Relaxed structures from a DFT study of Hf on Bi's site in Bi2Se3 (R-3m)

They can include metastable forms and reference structures, such as a clean host or a free molecule. Learned potentials proposed many of the starting structures, and made any amorphous part.

A periodic cell (Bi19HfSe30, charge +1), relaxed in r2SCAN+rVV10:
50
Lattice="-10.3616 3.5894 0 -4.1447 -4.7858 -9.76 -6.217 -5.9823 9.76" pbc="T T T"
Se -4.163 -4.788 -9.745
Bi -12.419 -2.387 -7.798
Bi -8.287 -2.415 -7.817
Se -14.508 -3.573 -6.267
Se -10.352 -3.609 -6.264
Se -6.222 -3.609 -6.267
Se -12.416 0.024 -6.253
Se -16.597 -4.799 -3.494
Se -12.452 -4.795 -3.475
Se -8.292 -4.797 -3.478
Se -14.502 -1.212 -3.502
Se -10.335 -1.225 -3.46
Se -6.221 -1.189 -3.476
Bi -6.233 -5.993 -1.96
Bi -4.141 -2.378 -1.967
Bi -18.665 -5.964 -1.919
Bi -14.523 -6.002 -1.937
Bi -10.367 -5.99 -1.906
Bi -12.441 -2.408 -1.948
Bi -8.307 -2.393 -1.925
Bi -10.348 1.227 -1.927
Se -16.584 -7.162 0.018
Se -12.44 -7.166 0.014
Se -8.295 -7.19 0.004
Se -10.343 -3.587 0.02
Se -8.299 -0.012 0.033
Se -4.157 -0.004 -0.003
Se -6.059 -3.678 0.105
Se -14.507 -3.407 0.118
Se -12.598 -0.086 0.104
Hf -14.509 -1.193 1.756
Bi -16.566 -4.781 1.945
Bi -12.449 -4.789 1.941
Bi -8.287 -4.777 1.928
Bi -10.374 -1.19 1.938
Bi -6.217 -1.218 1.925
Bi -2.064 -1.214 1.925
Bi -10.361 -8.372 1.961
Se -6.019 -5.868 3.318
Se -4.141 -2.613 3.312
Se -12.635 -2.283 3.317
Se -14.499 -5.983 3.496
Se -10.356 -5.952 3.5
Se -8.307 -2.385 3.485
Se -8.27 -7.175 6.268
Se -14.551 -3.617 6.284
Se -10.397 -3.557 6.28
Se -6.232 -3.589 6.284
Bi -8.294 -4.771 7.846
Bi -12.446 -4.786 7.859

A periodic cell (Bi37HfSe57, charge +1), relaxed in r2SCAN+rVV10:
95
Lattice="-4.1447 9.5717 -9.76 -14.5063 3.5894 0 -4.1447 11.9646 9.76" pbc="T T T"
Se -4.149 9.574 -9.746
Bi -16.579 11.958 -7.807
Bi -12.438 11.961 -7.805
Bi -8.294 11.953 -7.805
Se -4.142 7.172 -6.253
Se -14.508 10.758 -6.256
Se -10.366 10.757 -6.252
Se -6.217 10.759 -6.252
Se -16.575 14.356 -6.253
Se -12.416 14.366 -6.254
Se -8.289 14.352 -6.256
Se -10.359 5.978 -3.477
Se -6.212 5.985 -3.476
Se -16.577 9.568 -3.48
Se -12.426 9.565 -3.47
Se -8.28 9.566 -3.476
Se -4.138 9.567 -3.497
Se -10.323 13.135 -3.452
Se -14.493 13.153 -3.472
Se -6.213 13.154 -3.478
Se -16.572 16.743 -3.481
Se -12.447 16.73 -3.457
Se -8.305 16.745 -3.471
Bi -6.222 8.367 -1.952
Bi -16.563 11.952 -1.956
Bi -18.646 15.566 -1.956
Bi -12.43 4.779 -1.923
Bi -8.297 4.784 -1.91
Bi -4.143 4.767 -1.931
Bi -14.494 8.362 -1.918
Bi -10.36 8.36 -1.909
Bi -12.432 11.94 -1.891
Bi -8.298 11.968 -1.932
Bi -14.481 15.565 -1.934
Bi -10.345 15.56 -1.89
Bi -6.212 15.566 -1.914
Bi -8.284 19.147 -1.922
Bi -16.588 19.155 -1.918
Bi -12.434 19.164 -1.906
Se -10.357 3.59 0.017
Se -6.212 3.606 0.028
Se -2.074 3.604 0.026
Se -12.431 7.177 0.015
Se -8.282 7.182 0.016
Se -14.502 10.761 0.007
Se -10.345 10.76 0.029
Se -12.452 14.345 0.027
Se -8.284 14.339 0.027
Se -18.654 17.941 0.003
Se -14.526 17.932 0.018
Se -10.363 17.936 0.013
Se -20.728 21.532 0.009
Se -16.578 21.536 0.01
Se -12.441 21.527 0.019
Se -4.141 7.361 0.125
Se -6.056 10.674 0.125
Se -16.738 14.261 0.123
Hf -4.154 9.565 1.753
Bi -10.36 5.98 1.95
Bi -6.208 5.983 1.94
Bi -16.597 9.572 1.943
Bi -8.281 9.573 1.947
Bi -6.218 13.139 1.94
Bi -14.519 13.167 1.94
Bi -16.579 16.736 1.933
Bi -18.657 20.322 1.946
Bi -14.511 5.977 1.955
Bi -12.443 9.57 1.955
Bi -10.377 13.16 1.964
Bi -12.434 16.75 1.954
Bi -8.29 16.745 1.952
Bi -14.513 20.327 1.955
Bi -10.362 20.333 1.953
Se -6.023 8.485 3.322
Se -16.781 12.079 3.314
Se -18.65 15.321 3.313
Se -14.524 8.384 3.503
Se -10.347 8.38 3.504
Se -12.462 11.967 3.509
Se -8.293 11.969 3.506
Se -6.214 15.529 3.499
Se -14.514 15.551 3.501
Se -10.365 15.557 3.511
Se -16.591 19.118 3.502
Se -12.435 19.141 3.51
Se -14.518 10.774 6.277
Se -10.361 10.781 6.289
Se -6.228 10.772 6.288
Se -16.584 14.355 6.274
Se -12.433 14.361 6.288
Se -8.287 14.399 6.304
Se -18.653 17.93 6.282
Bi -14.513 13.167 7.835
Bi -10.377 13.163 7.857
Bi -6.2 13.156 7.857

A periodic cell (Bi19HfSe30, charge +1), relaxed in HSE06:
50
Lattice="-10.3616 3.5894 0 -4.1447 -4.7858 -9.76 -6.217 -5.9823 9.76" pbc="T T T"
Bi -12.416 -2.392 -7.819
Bi -8.285 -2.412 -7.835
Se -14.505 -3.573 -6.311
Se -10.353 -3.606 -6.313
Se -6.22 -3.607 -6.314
Se -12.416 0.019 -6.303
Se -14.503 -1.214 -3.46
Se -16.598 -4.793 -3.446
Se -12.456 -4.79 -3.432
Se -8.291 -4.794 -3.43
Se -10.338 -1.231 -3.419
Se -6.218 -1.19 -3.431
Bi -18.667 -5.959 -1.899
Bi -14.526 -6.005 -1.926
Bi -10.37 -5.988 -1.889
Bi -6.235 -5.99 -1.944
Bi -12.446 -2.409 -1.929
Bi -8.315 -2.388 -1.914
Bi -4.146 -2.379 -1.948
Bi -10.346 1.233 -1.915
Se -16.586 -7.162 0.015
Se -12.438 -7.164 0.012
Se -8.295 -7.191 0
Se -10.342 -3.589 0.019
Se -8.298 -0.014 0.029
Se -4.16 -0.004 -0.005
Se -0.022 -0.003 0.008
Se -6.059 -3.678 0.108
Se -14.506 -3.409 0.118
Se -12.596 -0.085 0.108
Hf -14.505 -1.195 1.723
Bi -10.358 -8.372 1.943
Bi -16.56 -4.78 1.931
Bi -12.448 -4.781 1.927
Bi -8.28 -4.776 1.915
Bi -10.378 -1.194 1.921
Bi -6.211 -1.224 1.91
Bi -2.064 -1.221 1.914
Se -6.022 -5.871 3.28
Se -4.14 -2.608 3.276
Se -12.626 -2.284 3.281
Se -10.355 -5.956 3.449
Se -8.304 -2.385 3.437
Se -14.495 -5.979 3.452
Se -8.281 -7.18 6.319
Se -14.555 -3.621 6.332
Se -10.395 -3.554 6.33
Se -6.236 -3.589 6.334
Bi -12.448 -4.789 7.882
Bi -8.292 -4.771 7.867

A periodic cell (Bi19HfSe30, net moment 1 μB), relaxed in HSE06:
50
Lattice="-10.3616 3.5894 0 -4.1447 -4.7858 -9.76 -6.217 -5.9823 9.76" pbc="T T T"
Se -4.173 -4.788 -9.741
Bi -12.415 -2.392 -7.824
Bi -8.28 -2.415 -7.844
Se -14.512 -3.576 -6.329
Se -10.356 -3.618 -6.334
Se -6.217 -3.614 -6.331
Se -12.403 0.025 -6.322
Se -16.604 -4.804 -3.424
Se -12.452 -4.797 -3.415
Se -8.288 -4.801 -3.416
Se -14.497 -1.214 -3.446
Se -10.324 -1.226 -3.401
Se -6.206 -1.181 -3.417
Bi -18.673 -5.967 -1.884
Bi -14.528 -6.003 -1.912
Bi -10.372 -5.988 -1.883
Bi -6.234 -5.993 -1.941
Bi -12.444 -2.406 -1.933
Bi -8.303 -2.389 -1.912
Bi -4.141 -2.379 -1.944
Bi -10.348 1.233 -1.903
Se -16.586 -7.158 0.023
Se -12.436 -7.162 0.019
Se -8.29 -7.187 0
Se -10.336 -3.588 0.013
Se -8.302 -0.015 0.029
Se -4.169 -0.011 -0.002
Se -6.06 -3.683 0.092
Se -14.498 -3.406 0.109
Se -12.598 -0.09 0.099
Hf -14.513 -1.191 1.716
Bi -10.352 -8.372 1.935
Bi -16.554 -4.776 1.921
Bi -12.448 -4.777 1.912
Bi -8.282 -4.774 1.902
Bi -10.385 -1.194 1.912
Bi -6.216 -1.228 1.902
Bi -2.065 -1.224 1.909
Se -6.021 -5.858 3.275
Se -4.155 -2.616 3.272
Se -12.635 -2.279 3.27
Se -14.491 -5.982 3.433
Se -10.354 -5.945 3.431
Se -8.321 -2.382 3.421
Se -8.276 -7.173 6.332
Se -14.559 -3.622 6.347
Se -10.395 -3.55 6.354
Se -6.24 -3.594 6.354
Bi -12.449 -4.784 7.896
Bi -8.294 -4.771 7.88

A periodic cell (Bi19HfSe30, charge +1), relaxed in DD-RSH-CAM:
50
Lattice="-10.3616 3.5894 0 -4.1447 -4.7858 -9.76 -6.217 -5.9823 9.76" pbc="T T T"
Bi -12.417 -2.392 -7.813
Bi -8.285 -2.412 -7.829
Se -14.504 -3.572 -6.294
Se -10.352 -3.605 -6.297
Se -6.22 -3.606 -6.298
Se -12.416 0.02 -6.286
Se -16.599 -4.793 -3.462
Se -14.504 -1.215 -3.476
Se -12.456 -4.789 -3.448
Se -8.29 -4.795 -3.444
Se -10.34 -1.232 -3.434
Se -6.217 -1.189 -3.447
Bi -4.146 -2.379 -1.954
Bi -18.667 -5.961 -1.906
Bi -14.526 -6.004 -1.933
Bi -10.37 -5.987 -1.895
Bi -6.235 -5.991 -1.948
Bi -12.446 -2.408 -1.934
Bi -8.313 -2.388 -1.918
Bi -10.347 1.231 -1.921
Se -16.585 -7.161 0.015
Se -12.439 -7.164 0.012
Se -8.295 -7.191 0.001
Se -10.343 -3.588 0.019
Se -8.299 -0.014 0.028
Se -4.159 -0.004 -0.005
Se -0.021 -0.003 0.008
Se -6.06 -3.677 0.11
Se -14.507 -3.411 0.12
Se -12.595 -0.084 0.108
Hf -14.505 -1.195 1.731
Bi -10.358 -8.372 1.949
Bi -16.561 -4.781 1.937
Bi -12.448 -4.781 1.932
Bi -8.28 -4.777 1.921
Bi -10.377 -1.194 1.928
Bi -6.212 -1.223 1.915
Bi -2.063 -1.221 1.919
Se -6.021 -5.871 3.294
Se -4.14 -2.608 3.288
Se -12.627 -2.284 3.293
Se -14.495 -5.979 3.469
Se -10.355 -5.955 3.466
Se -8.304 -2.384 3.454
Se -8.282 -7.181 6.303
Se -14.555 -3.622 6.315
Se -10.394 -3.555 6.314
Se -6.236 -3.589 6.319
Bi -12.448 -4.788 7.875
Bi -8.293 -4.772 7.86

A periodic cell (Bi19HfSe30, net moment 1 μB), relaxed in DD-RSH-CAM:
50
Lattice="-10.3616 3.5894 0 -4.1447 -4.7858 -9.76 -6.217 -5.9823 9.76" pbc="T T T"
Se -4.172 -4.788 -9.741
Bi -12.415 -2.392 -7.818
Bi -8.28 -2.414 -7.837
Se -14.512 -3.574 -6.313
Se -10.355 -3.617 -6.318
Se -6.216 -3.614 -6.315
Se -12.403 0.025 -6.306
Se -14.498 -1.214 -3.462
Se -16.604 -4.803 -3.439
Se -12.452 -4.796 -3.431
Se -8.287 -4.802 -3.43
Se -10.325 -1.227 -3.416
Se -6.205 -1.182 -3.433
Bi -18.674 -5.968 -1.891
Bi -14.527 -6.001 -1.919
Bi -10.371 -5.988 -1.889
Bi -6.233 -5.994 -1.946
Bi -12.444 -2.405 -1.938
Bi -8.301 -2.389 -1.917
Bi -4.141 -2.379 -1.949
Bi -10.349 1.231 -1.909
Se -16.585 -7.158 0.023
Se -12.437 -7.162 0.019
Se -8.29 -7.188 0.001
Se -10.336 -3.587 0.013
Se -8.303 -0.015 0.028
Se -4.169 -0.011 -0.002
Se -6.061 -3.682 0.094
Se -14.499 -3.407 0.111
Se -12.597 -0.088 0.099
Hf -14.513 -1.19 1.723
Bi -10.352 -8.372 1.942
Bi -16.555 -4.776 1.928
Bi -12.448 -4.777 1.918
Bi -8.282 -4.774 1.909
Bi -10.384 -1.194 1.918
Bi -6.216 -1.228 1.908
Bi -2.065 -1.223 1.914
Se -6.02 -5.858 3.288
Se -4.154 -2.616 3.283
Se -12.636 -2.278 3.282
Se -10.354 -5.944 3.448
Se -8.321 -2.382 3.437
Se -14.49 -5.981 3.45
Se -8.278 -7.174 6.316
Se -14.559 -3.623 6.33
Se -10.396 -3.551 6.338
Se -6.241 -3.594 6.339
Bi -12.449 -4.783 7.889
Bi -8.295 -4.772 7.873
